First-principles data

## ordered Cd0.8Hg0.2S (space group #119)
HSE06 results
cell parameter a: 4.168 Å
c lattice constant: 29.45 Å
ρ: 5.261 g/cm³
⟨d_NN⟩: 2.550 Å
observed: Cd0.8Hg0.2S (phase not stated): density 5.492 g/cm³ (orthorhombic, calculated from X-ray cell)

## InAu2Sb (space group #166), uniaxial strain ε = +2.4% along [1-100]
r2SCAN results
cell parameter a: 4.187 Å
c lattice constant: 19.09 Å
ρ: 11.46 g/cm³
⟨d_NN⟩: 2.840 Å
min. Sb–1NN distance: 2.850 Å
maximum first-shell Sb–neighbour separation r_max: 2.854 Å

## LaInO (space group #129)
r2SCAN results
cell parameter a: 4.093 Å
c lattice constant: 8.572 Å
ρ: 6.238 g/cm³
⟨d_NN⟩: 2.636 Å

## Ag2S (space group #63)
r2SCAN results
remark: doubtful
cell parameter a: 4.745 Å

## LiScTe2 (space group #164)
r2SCAN results
cell parameter a: 4.148 Å
c lattice constant: 6.986 Å
ρ: 4.899 g/cm³
⟨d_NN⟩: 2.951 Å
average nearest-neighbor distance around Sc (CN = 6): 2.937 Å

## LiSO3F (space group #12), under biaxial strain of -1.5% in the (001) plane
r2SCAN+D3(BJ) results
cell parameter a: 8.315 Å
lattice parameter b: 7.363 Å
c lattice constant: 4.727 Å
ρ: 2.434 g/cm³
⟨d_NN⟩: 1.535 Å
min. F–1NN distance: 1.570 Å
observed: LiSO3F (C2/m): a = 8.54, b = 7.62, c = 4.98 Å (crystal structure determination, on the paper's own axes)

## Ag8Al (space group I4/mmm), +1.5% biaxial strain in the (110) plane
r2SCAN results
cell parameter a: 8.615 Å
c lattice constant: 4.164 Å
ρ: 9.568 g/cm³
⟨d_NN⟩: 2.836 Å
min. Al–1NN distance: 2.845 Å
maximum first-shell Al–neighbour separation r_max: 2.916 Å

## A15 V3Si (space group Pm-3n)
r2SCAN results
cell parameter a: 4.678 Å
ρ: 5.869 g/cm³
⟨d_NN⟩: 2.408 Å
min. Si–1NN distance: 2.615 Å
maximum first-shell Si–neighbour separation r_max: 2.615 Å
observed: a = 4.719 Å (cubic, single crystal, 80 K, undeformed, 24.6 at% Si, Kossel X-ray diffraction), density 5.69 g/cm³ (A15, X-ray density, fast-neutron irradiated, 22.2e18 cm-2, from lattice parameter)

## RbInSe (space group #63)
r2SCAN results
cell parameter a: 4.113 Å
lattice parameter b: 18.36 Å
c lattice constant: 5.376 Å
ρ: 4.569 g/cm³
⟨d_NN⟩: 3.000 Å
min. Rb–1NN distance: 3.469 Å

## Li4AgCl5 (space group #160), uniaxial strain ε = +2% along [1-100]
r2SCAN results
cell parameter a: 3.952 Å
c lattice constant: 48.83 Å
ρ: 2.395 g/cm³
⟨d_NN⟩: 2.378 Å
min. Cl–1NN distance: 2.355 Å
maximum first-shell Cl–neighbour separation r_max: 2.596 Å

## TaSi (space group #62), uniaxial strain ε = +1% along [001]
r2SCAN results
cell parameter a: 6.390 Å
lattice parameter b: 3.807 Å
c lattice constant: 5.001 Å
ρ: 11.41 g/cm³
⟨d_NN⟩: 2.504 Å
min. Ta–1NN distance: 2.595 Å

## LaCoH6 (space group #166), under biaxial strain of -0.5% in the (0001) plane
r2SCAN results
cell parameter a: 4.513 Å
c lattice constant: 11.40 Å
ρ: 5.053 g/cm³
⟨d_NN⟩: 1.638 Å
min. H–1NN distance: 1.515 Å
maximum first-shell H–neighbour separation r_max: 1.515 Å

## Cu2ZnSiS4 (space group Pmn21)
HSE06 results
cell parameter a: 7.354 Å
lattice parameter b: 6.481 Å
c lattice constant: 6.152 Å
ρ: 3.951 g/cm³
⟨d_NN⟩: 2.205 Å
average nearest-neighbor distance around S (CN = 4): 2.287 Å
observed: a = 7.437, b = 6.4, c = 6.139 Å (single crystal, 296 K, single-crystal X-ray diffraction, on the paper's own axes), density 3.97 g/cm³ (orthorhombic wurtz-stannite, calculated from X-ray cell)

## InGaBP3 (space group #156)
HSE06 results
cell parameter a: 3.742 Å
c lattice constant: 9.387 Å
ρ: 4.205 g/cm³
⟨d_NN⟩: 2.202 Å
min. In–1NN distance: 2.436 Å
maximum first-shell In–neighbour separation r_max: 2.510 Å

## V2MnIr3 (space group P4/mmm)
PBEsol results
cell parameter a: 3.124 Å
c lattice constant: 8.372 Å
ρ: 14.91 g/cm³
⟨d_NN⟩: 2.590 Å
average nearest-neighbor distance around Ir (CN = 14): 2.784 Å

## Sc2CdGa (space group #71)
r2SCAN results
cell parameter a: 4.850 Å
lattice parameter b: 4.852 Å
c lattice constant: 6.861 Å
ρ: 5.596 g/cm³
⟨d_NN⟩: 2.970 Å
average nearest-neighbor distance around Cd (CN = 8): 2.971 Å